With r²SCAN, we obtain for Sr4TeSI2 (space group P2/m) (remark: without LO-TO splitting) a maximum zone-center phonon frequency (no LO-TO splitting) of 218 cm^-1.
Calculations on Cr₃Co₆In₂Ga (space group No. 71) with r²SCAN yield a density ρ of 8.941 g cm⁻³, a nearest-neighbor distance averaged over all atoms of 2.478 Å, a cell parameter a of 4.124 Å, a b-axis lattice constant of 5.880 Å, a cell parameter along the c axis of 12.39 Å and a mean interatomic distance between indium and its 8 nearest neighbouring atoms of 2.574 Å.
With GGA-PBEsol, we obtain for rock-salt strontia ((001) biaxial strain, ε = +0.8%) (remark: without LO-TO splitting) a maximum zone-center phonon frequency (no LO-TO splitting) of 219 cm^-1. As measured, unstrained SrO (Fm-3m) has a highest zone-centre phonon of 224 cm⁻¹.
With SCAN, we obtain for osmium disilicide (OsSi₂) (space group No. 225) a DOS near E_F (about ±0.2 eV) of 0.637 states/eV per atom and an avg. Fermi velocity v_F of 6.594 10⁵ m/s.
Calculations on Ag₅InSb (space group No. 123) with PET-OMat-S (machine-learned potential) yield an elastic modulus C44 of 26.88 GPa and a Poisson's ratio (Voigt–Reuss–Hill average) of 0.407.
Calculations on LaAu₂Al (space group No. 166) with r²SCAN yield an E_f of -0.78 eV/atom.
With PBEsol+D3, we obtain for ordered MgSe₀.₂₅Te₀.₇₅ (space group No. 160) ((0001) biaxial strain, ε = -1.6%) a V/N of 30.6 A^3/atom.
With GGA-PBEsol, we obtain for CaPN (space group No. 11) (fixed CaAsN cell) a lowest ω_opt(Γ) (< 0 if imaginary) of 122.4 cm^-1.
With r²SCAN, we obtain for Hf3ZrTi2Au3Cu3 (space group Cmm2) a calculated energy band gap of 0.00 eV.
With LDA, we obtain for InGa4PAs4 (space group R3m) (at 2 GPa) (remark: doubtful: the gap is so narrow that the bands may be crossed or inverted) a calculated energy band gap of 0.14 eV.
Calculations on AsGa₂Al₂N₅ (space group No. 160) with GGA-PBEsol yield a calculated energy band gap of 0.00 eV.
Calculations on Cd₃ZnSe₂Te₂ (space group No. 156) with GGA-PBEsol yield an E_f of -0.46 eV/atom.
With optB88-vdW, we obtain for HfZrCSi (space group No. 31) (remark: doubtful: it includes the strain energy of another functional's geometry) an E_f of -0.51 eV/atom.
With Stillinger-Weber (force field), we obtain for Cd₄Zn₂SeS₃Te₂ (space group No. 5) a polycrystalline shear wave velocity of 2.415 km s⁻¹ and a Debye temperature from elastic constants of 269.3 K.
With HSEsol+SOC, we obtain for Cs₂ZnF₄ (space group No. 139) a m_e* of 0.43 m0.
With LDA, we obtain for Co3Ni (space group Pm-3m) a magnetic moment of 1.37 μ_B/atom.
Calculations on V₂In (space group No. 139) (uniaxially strained by +3% along [001]) with vdW-DF-cx yield a V/N of 16.1 A^3/atom.
Calculations on ordered ZrSe₀.₇₅S₁.₂₅ (space group No. 8) with vdW-DF2 yield a directionally averaged hole effective mass (harmonic mean) of 0.603 m0.
Calculations on KScS₂ (space group No. 166) with PET-OMAD-S (machine-learned potential) yield an E_f of -1.82 eV/atom.
With LDA, we obtain for Nb₂Pt (space group No. 140) (at 6 GPa) a DOS near E_F (about ±0.2 eV) of 0.958 states/eV per atom.
With PET-OMat-S (machine-learned potential), we obtain for A15 Nb₃Rh (uniaxially strained by +1% along [110]) (remark: without LO-TO splitting) a maximum zone-center phonon frequency (no LO-TO splitting) of 294 cm^-1.
With AK13, we obtain for Zn₂SnGeN₄ (space group No. 82) a m_e* of 0.16 m0.
With GGA-PBEsol, we obtain for Zr₄PtNi (space group No. 123) a DOS near E_F (about ±0.4 eV) of 0.778 states/eV per atom and a highest phonon frequency at q = 0 for the cell used in the calculation of 231.2 cm^-1.
With HSE, we obtain for Ni₂CuPb (space group No. 139) a lowest ω_opt(Γ) (< 0 if imaginary) of 119.0 cm^-1.
With r²SCAN, we obtain for antiferroelectric potassium cyanide (+2.25% shear, axes [001] and [100]) a lowest ω_opt(Γ) (< 0 if imaginary) of 56.79 cm^-1, a ⟨ε_∞⟩ of 2.026 and an isotropically averaged refractive index n(λ → ∞) of 1.423. In the lab, unstrained KCN (cubic, Fm-3m) shows a refractive index of 1.41 (at 589 nm).
With r2SCAN+D4, we obtain for ordered GaAs₀.₅Sb₀.₅ (space group No. 8) (uniaxially strained by -1.5% along [100]) a V/N of 25.1 A^3/atom.
Calculations on KBa₂SbO (space group No. 123) with GGA-PBEsol yield a Voigt–Reuss–Hill shear modulus of 27.21 GPa, a Hill-averaged Young's modulus of 66.68 GPa, an elastic modulus C11 of 78.23 GPa, an elastic modulus C12 of 29.78 GPa and an elastic modulus C13 of 17.42 GPa.
With HSE, we obtain for Ru₂PtAl₃ (space group No. 65) a DOS near E_F (about ±0.2 eV) of 0.156 states/eV per atom.
Calculations on YbNi₂Si₂ (space group No. 139) with OFR2 yield a V/N of 14.7 A^3/atom.
Calculations on Mn3Ni2 (space group P4/mmm) with r²SCAN (remark: doubtful) yield a lowest ω_opt(Γ) (< 0 if imaginary) of 86.25 cm^-1.
With HSE, we obtain for Mg₃Sc (space group No. 194) a DOS near E_F (about ±0.2 eV) of 0.810 states/eV per atom.
With vdW-DF, we obtain for CdAl₂ (space group No. 225) a V/N of 23.4 A^3/atom.